ZrTiNbN3 (I4mm) | PET-OMat-S (machine-learned potential) | elastic tensor component C44 69.11 GPa | ν_VRH 0.303 | longitudinal sound velocity vl (polycrystalline) 7.588 km s⁻¹ | vt (polycrystal) 4.037 km s⁻¹ | θD^el 602.8 K
ScIn3AlN5 (Imm2) | MACE-MPA-0 (machine-learned potential) | G_Hill 50.71 GPa | aggregate Young's modulus Y (VRH) 134.5 GPa | ν_VRH 0.326 | longitudinal sound velocity vl (polycrystalline) 5.944 km s⁻¹ | vt (polycrystal) 3.021 km s⁻¹ | θD^el 413.0 K
AmOBr (P4/nmm), neutral Cu interstitial, 24-atom cell | LDA+U (remark: doubtful) | N(E) within ~0.4 eV of EF 0.262 states/eV per atom | spin polarisation in the vicinity of the Fermi level 100 %
Ta6GeSe11 (P-62m), pair in the close arrangement | r2SCAN+D3(BJ) | minimum Ge–Ge separation 2.774 Å
Cd2LaCa (Fm-3m) | TPSS | N(E) within ~0.4 eV of EF 0.707 states/eV per atom
CsCdAs (P4/nmm), (100) surface, 13.8 Å film | DFT-LDA | E_vac − E_VBM 3.08 eV
VCr3InTe8 (R3m), neutral Te vacancy (next to 3 Cr and 1 In), 26 atoms per supercell, pure elements as reference | r2SCAN+rVV10 (remark: doubtful: it includes the strain energy of another functional's geometry) | defect formation enthalpy ΔHf 2.18 eV
Nb4MoGe3 (I4/mcm) | HSE06 hybrid DFT | N(E) within ~0.4 eV of EF 0.467 states/eV per atom
PdCaSi (P2_1/c), Pt incorporated on the Pd sublattice, 1 out of 8 | r2SCAN meta-GGA | N(E) within ~0.4 eV of EF 0.342 states/eV per atom
(11-20)-oriented Al3GaN3As surface (P3m1), film 4.9 angstroms in thickness | v2-sregTM | computed lowest direct band-gap energy E_dir 1.230 eV
(010)-oriented BiSrO2Br surface (P2_1/m), film 10.6 angstroms in thickness | HSE06 hybrid DFT | mean distance to the closest neighbouring atom 2.360 Å | distance between the top and bottom atomic planes of the slab 8.508 Å | minimum nearest-neighbour distance 2.036 Å
(110)-oriented Al4Ni2RhIr surface (P4/mmm), film 10.4 angstroms in thickness | r2SCAN meta-GGA | surface energy per unit area 1.83 J/m^2
Pb4SSeTe2 (Pm), neutral Pb vacancy (next to 1 S), 32 atoms per supercell, pure elements as reference | vdW-DF2 (remark: doubtful: it includes the strain energy of another functional's geometry) | defect formation enthalpy ΔHf 1.26 eV
Hf3WC4 (C2/m), (010) surface, 8.0 Å film | r2SCAN meta-GGA | mean distance to the closest neighbouring atom 2.142 Å | distance between the top and bottom atomic planes of the slab 6.519 Å | minimum nearest-neighbour distance 2.026 Å
(010)-oriented Y6Sb5Se surface (C2/m), film 6.4 angstroms in thickness | r2SCAN meta-GGA | vacuum work function 3.86 eV
Al8N7P (Cm), neutral N vacancy (site 1 of 7), 32-atom host supercell | r2SCAN+D4 | computed energy gap between occupied and unoccupied states 0.000 eV
AlPdMg5 (P4/mmm) | BEEF-vdW | N(E) within ~0.4 eV of EF 0.347 states/eV per atom
IrCa6Sr2 (Fm-3m), Pt incorporated on the Ir sublattice, 1 out of 4 | TM | N(E) within ~0.4 eV of EF 0.931 states/eV per atom
rock-salt ScN (Fm-3m), Ti incorporated on the Sc sublattice, 1 out of 16 | DFT (PBEsol) | substitutional energy 0.04 eV
(110)-oriented Al2ZnSc3 surface (P4/mmm), film 4.6 angstroms in thickness | HSE06 hybrid DFT (remark: doubtful: it includes the strain energy of another functional's geometry) | surface energy per unit area 1.37 J/m^2
(100)-oriented NiMgP surface (P4/nmm), film 11.3 angstroms in thickness | HSE06 hybrid DFT | computed bandgap 0.00 eV
ZnPdHf2Ge2 (Pmc2_1), Au incorporated on the Zn sublattice, 1 out of 4 | DFT (PBEsol) | N(E) within ~0.4 eV of EF 0.473 states/eV per atom
OsW3S4 (P-1) | r2SCAN meta-GGA | E_f -0.24 eV atom⁻¹
Al9Mo3Ti4 (P4/mmm) | r2SCAN meta-GGA | lattice parameter along the a axis 5.526 Å | c 8.113 Å
CdCaBaAs2 (Cmc2_1) | vdW-DF3-opt1 | computed largest energy gap near the Fermi level 0.638 eV | computed energy gap between occupied and unoccupied states 0.638 eV
Zr4HfC5 (C2/m), Ta incorporated on the Zr sublattice (site 1 of 2), 1 out of 12 | r2SCAN meta-GGA | substitutional energy 0.28 eV
MoN (P31c), Pt substituting for Mo (site 1 of 2), 1 in 24 | AM05 (remark: doubtful: it includes the strain energy of another functional's geometry) | substitutional energy 4.25 eV
Mg2CdTeO6 (R3), neutral Cd vacancy, 40-atom cell, from the pure elements | TM (remark: doubtful: it includes the strain energy of another functional's geometry) | defect formation enthalpy ΔHf 5.43 eV
V2Zn3O8 (Cmce), Cd incorporated on the Zn sublattice (site 1 of 2), 1 out of 6 | PBE0 | computed largest energy gap near the Fermi level 5.278 eV | computed energy gap between occupied and unoccupied states 5.278 eV [experiment: undoped V2Zn3O8 (Cmce): band gap = 2.96 eV (powder, UV-vis absorption edge with integrating sphere)]
SnGeS2Se2 (P2_1/m), freestanding sheet, thickness of 2 layers | r2SCAN meta-GGA | computed lowest direct band-gap energy E_dir 0.732 eV
ZnBeS2, (010)-oriented film, approximately 12 Å in thickness, {10-10}-oriented with respect to the parent hexagonal axes | MS-PBEl | electron affinity χ 2.50 eV
Al5Fe (Pmma) | DFT (PBEsol) | N(E) within ~0.4 eV of EF 0.375 states/eV per atom | G_Hill 61.02 GPa | aggregate Young's modulus Y (VRH) 153.0 GPa | ν_VRH 0.254 | longitudinal sound velocity vl (polycrystalline) 7.211 km s⁻¹ | vt (polycrystal) 4.142 km s⁻¹